Calculated properties

* ThAuAl2 in Cmcm: r²SCAN heat of formation -0.56 eV/atom
* Ge3Si in P-4m2: r2SCAN+rVV10 heat of formation 0.01 eV/atom
* CsCl-type ThBi: r²SCAN heat of formation -0.66 eV/atom
* AsS2 in C2/m: optB86b-vdW heat of formation -0.12 eV/atom
* AgZn3GaS5 in P1: r2SCAN+rVV10 heat of formation -0.82 eV/atom
* Na2ZnO2 in P21/c: HSE heat of formation -1.41 eV/atom [measured: Na2ZnO2 (phase not stated): formation enthalpy -188 kcal/mol (298 K)]
* Mg2GeO4 in Imma: r²SCAN heat of formation -2.52 eV/atom
* CdBeTe2 in I-42d: HSE06+D3 heat of formation -0.44 eV/atom
* Tb2AgSi3 in Fmmm: r²SCAN heat of formation -0.69 eV/atom
* Mg2TeO5 in Cmcm: r2SCAN+rVV10 heat of formation -2.13 eV/atom
* ScTi2Sn in Cmcm: r2SCAN+rVV10 heat of formation -0.46 eV/atom
* Ti2Fe3Si in P63/mmc: r²SCAN heat of formation -0.49 eV/atom [measured: Ti2Fe3Si (alloy, P63/mmc): formation enthalpy -335.4 kJ/mol (isoperibolic calorimetry)]
* hexagonal FeGe in P6/mmm: r²SCAN heat of formation 0.00 eV/atom
* Ca2Pt7InAs3 in I-4m2: r²SCAN heat of formation -0.79 eV/atom
* ZnZrNb2O8 in C2/c: r2SCAN+rVV10 heat of formation -2.97 eV/atom
* BaW2TeO9 in P21: r²SCAN heat of formation -2.28 eV/atom
* Co3Pd5 in P4/mmm: r²SCAN heat of formation 0.00 eV/atom
* Na3U4O12 in Im-3: r²SCAN heat of formation -3.16 eV/atom
* Tl2CdTe2 in Ibam: r2SCAN+rVV10 heat of formation -0.36 eV/atom
* Sc16H in P-3m1, no spin: r²SCAN heat of formation -0.02 eV/atom
* Cd3(AsO4)2 in P21/c: r2SCAN+rVV10 heat of formation -1.47 eV/atom [measured: Cd3(AsO4)2 (phase not stated): formation enthalpy -1934.3 kJ/mol (298.15 K)]
* Si2Te in Cmcm: r2SCANh heat of formation -0.02 eV/atom
* Pb8BiIn15O40 in Cm: r²SCAN heat of formation -1.45 eV/atom
* CoPt3Si4 in P21/m, spin-restricted: r²SCAN heat of formation -0.64 eV/atom
* ScTi3N in Pm-3m: r²SCAN heat of formation -0.71 eV/atom
* V2O3(SO4)2 in C2/c: r²SCAN heat of formation -1.85 eV/atom
* PtGeS in Pca21: r²SCAN heat of formation -0.68 eV/atom
* Pb2HgO2I2 in C2/m: r2SCAN+rVV10 heat of formation -0.91 eV/atom
* BC18O2F15 in P-1: r2SCAN+rVV10 heat of formation -0.91 eV/atom
* Ag16Hg8Ge7IrO32 in P1: r²SCAN heat of formation -0.71 eV/atom
* Ca4Al6O13 in I-43m: r²SCAN heat of formation -3.30 eV/atom
* Fe2Pt3Al in C2/m: r²SCAN heat of formation -0.59 eV/atom